Computed values

We ran DFT (PBEsol) on Al10 Cu3 Pt1 Rh1 (Pm) and found that its ΔEf is -0.29 eV per atom. When NaAg4Sb2 (R-3m) (+3% uniaxial strain along [1-100]) is calculated with DFT (PBEsol), the a is 4.718 Å, the unit-cell edge length c is 24.60 Å, the ρ_calc is 7.545 g/cm³, the mean NN distance is 2.861 Å, the shortest bond length from Ag to its first coordination sphere is 2.773 Å and the longest Ag bond length in the first coordination shell is 3.616 Å. When a nanosheet of Bi1 S3 Sb1 (uniaxially strained in-plane by +0.75%, normal to a shortest lattice vector) is calculated with DFT (PBEsol) (remark: doubtful), the ionisation energy is 6.05 eV. We ran hybrid DFT (HSE06) on a nanosheet of Bi2 Ge1 S2 Te2 (uniaxially strained in-plane by +3.2%, normal to a shortest lattice vector) (remark: doubtful) and found that its electron affinity is 4.79 eV. We ran rigid-ion Morse (force field) on Ba1 Ge3 O9 Sr2 (P4/mmm) (under biaxial strain of +4.5% in the (110) plane) and found that its energy relative to the unstrained structure is 54.49 meV/atom and its mean in-plane normal stress in the tension-positive convention is 15.68 GPa. When Li1 P3 Ta1 Tl1 (Ama2) is calculated with PET-MAD-S 1.6 (machine-learned potential) (remark: without LO-TO splitting), the highest optical phonon frequency at Γ is 393 1/cm. When nickel (at 4.5 GPa) is calculated with WC, the computed E_gap is 0.00 eV. In the lab, Ni (Fm-3m) at ambient pressure shows a band gap of 0 eV (a metal, no gap). When Hf1 O8 Ti2 Zr1 (C2/m) (under biaxial strain of +1% in the (100) plane, other dimensions fixed) is calculated with DFT (PBE), the hole effective mass mh* harmonically averaged over directions is 1.931 m_e. When Cl2 N2 Nb1 Sb1 (R3m) (shear strain of +4.5% between the [1-100] and [0001] directions) is calculated with PBE+D3(BJ), the mean NN distance is 2.303 Å, the shortest bond length from Nb to its first coordination sphere is 2.016 Å and the longest Nb bond length in the first coordination shell is 2.084 Å. We ran rigid-ion Morse (force field) on GeSiO4 (Cc) (+2% biaxial strain in the (100) plane) and found that its V/N is 15.9 Å3/atom. When Ge3 Ti5 (P63/mcm) (-3% uniaxial deformation along [1-100]) is calculated with DFT (PBEsol), the mean transverse strain ε_trans is 0.850 %. When oP10-iron tetraboride (under biaxial strain of +1.5% in the (010) plane) is calculated with vdW-DF-C09, the DOS within ~0.2 eV of EF is 0.316 states/eV per atom. We ran DFT (LDA) on a nanosheet of antimony telluride (biaxial strain ε∥ = +3%) (remark: without LO-TO splitting) and found that its highest optical phonon frequency at Γ is 168 1/cm. We ran MACE-MPA-0 (machine-learned potential) on Co6 Mo1 Ta1 (P-6m2) and found that its V/N is 11.9 Å3/atom. When Ge1 Hf1 O8 Si2 (I-4m2) is calculated with MACE-MPA-0 (machine-learned potential) (remark: without LO-TO splitting), the highest optical phonon frequency at Γ is 1053 1/cm. We ran HSE06@PBE on Ge5SiN8 (Pm) (+1% uniaxial strain along [010], other dimensions held) and found that its computed E_gap is 3.88 eV. When ferric oxide (R-3c) (under biaxial strain of +3% in the (0001) plane, other dimensions fixed) is calculated with DFT (PBEsol), the magnetic moment is 0.40 μB/atom. In the lab, unstrained Fe2O3 (γ (maghemite)) shows a saturation moment per atom of 0.478 μB (0 K). We ran HSE06@PBE on Al1 Bi1 O3 (R-3) (under biaxial strain of +1.2% in the (0001) plane) and found that its computed E_gap is 3.99 eV. We ran PBE0@PBE on wurtzite CdS (P63mc) and found that its computed minimum vertical band gap is 2.848 eV. Measurements on it find a band gap of 2.42 eV. When As2 Ga1 In3 N2 (P-4m2) is calculated with DFT (r2SCAN), the computed E_gap is 0.00 eV. When divanadium hydride (I41/amd) (under biaxial strain of -1% in the (001) plane) is calculated with MACE-MPA-0 (machine-learned potential), the energy relative to the unstrained structure is 1.667 meV/atom and the mean in-plane normal stress in the tension-positive convention is -2.759 GPa. We ran DFT (PBEsol) on Cu1 Ir4 Pd1 (P4/mmm) (remark: doubtful: it includes the strain energy of another functional's geometry) and found that its ΔEf is 0.86 eV per atom. When PbHgSSe (R3m) (at 1 GPa) is calculated with DFT (LDA), the V/N is 30.0 Å3/atom. We ran hybrid DFT (HSE06) on ZrO2 (Pca21) (-1% biaxial strain in the (100) plane) and found that its computed E_gap is 5.57 eV. Measurements on unstrained ZrO2 (phase not stated) find a band gap of 5.8 eV (indirect).